Computed values

Crystal; Symmetry; Functional; Volume per atom [Å3/atom]; lab value
La1 Sn1 Zr1; I4/mmm, No. 139; r2SCAN; 29.4; -
O5 S2 Tb2 Ti2; I4/mmm, No. 139; PBE; 15.1; volume 14.89 Å³/atom (diffraction)